Simulation summary

- ZnCu2SiS2Se2 (Fmm2, no. 42), Ga at the Si position (Ga_Si), 1 in every 4 substituted: r2SCAN a-axis length 7.516 Å, b-axis lattice constant 7.673 Å, cell parameter along the c axis 10.89 Å, doped-site bond distance d_avg, averaged over the 4 nearest neighbours 2.343 Å, ΔV_atom/V_atom 0.873 %
- HfAuIn (Cmcm), (001) surface, 8.4 Å film: HSE06 calculated band gap Eg 0.00 eV
- Sc3Ir2Ni (P-3m1): r²SCAN+rVV10 density of states within about 0.4 eV of the Fermi energy 0.464 states/eV per atom
- Nb5Ni (Cmmm), (100) surface, 9.1 Å film: vdW-DF3-opt2 (remark: doubtful: it includes the strain energy of another functional's geometry) specific surface energy 2.38 J m-2
- Zn8S3Te5 (Pm, no. 6), neutral Zn-site vacancy (V_Zn) (site 5 of 8), 32-atom cell, chemical potentials of the pure elements: OFR2 (remark: doubtful: it includes the strain energy of another functional's geometry) formation energy 2.25 eV
- orthorhombic Mn2Ca3O7 (Cmc2_1, no. 36): HSE06 (remark: not the ground state) calculated width of the largest electronic gap close to EF 1.895 eV, calculated gap between the highest occupied and lowest unoccupied levels 1.895 eV, maximum local spin moment 2.706 μB; vs experiment: band gap 1.29 eV (polycrystal, 295 K, diffuse reflectance)
- InBiTe3 (P2_1/m, no. 11), isolated sheet, 1-layer: LDA E_vac − E_CBM 4.93 eV
- VInO4-I, Nb at the In position (Nb_In) (site 2 of 2), 1 in every 4 substituted: r2SCAN a-axis length 10.27 Å, b-axis lattice constant 9.460 Å, cell parameter along the c axis 7.051 Å, doped-site bond distance d_avg, averaged over the 6 nearest neighbours 2.040 Å, ΔV_atom/V_atom -0.892 %
- Sn2NbS6 (P-31m, no. 162), isolated sheet, 1-layer: PET-OMAD-S (machine-learned potential) (remark: doubtful: it includes the strain energy of another functional's geometry) formation energy -0.60 eV atom⁻¹
- V2Pt3S3Se7 (Cm), sheet, 2 layers: PBEsol net magnetic moment μ 0.12 Bohr magnetons per atom
- ZnAs2 (P43212), (001) surface, 4.8 Å film: HSE06 calculated minimum direct energy gap 2.320 eV; vs experiment: bulk ZnAs2 (P21/c): band gap 1.05 eV (a direct gap, at an unstated temperature, from exciton absorption spectra)
- AgAlSnSe4 (Imma), neutral Al-on-Ag antisite, 28-atom cell, from the pure elements: PBEsol formation energy -0.92 eV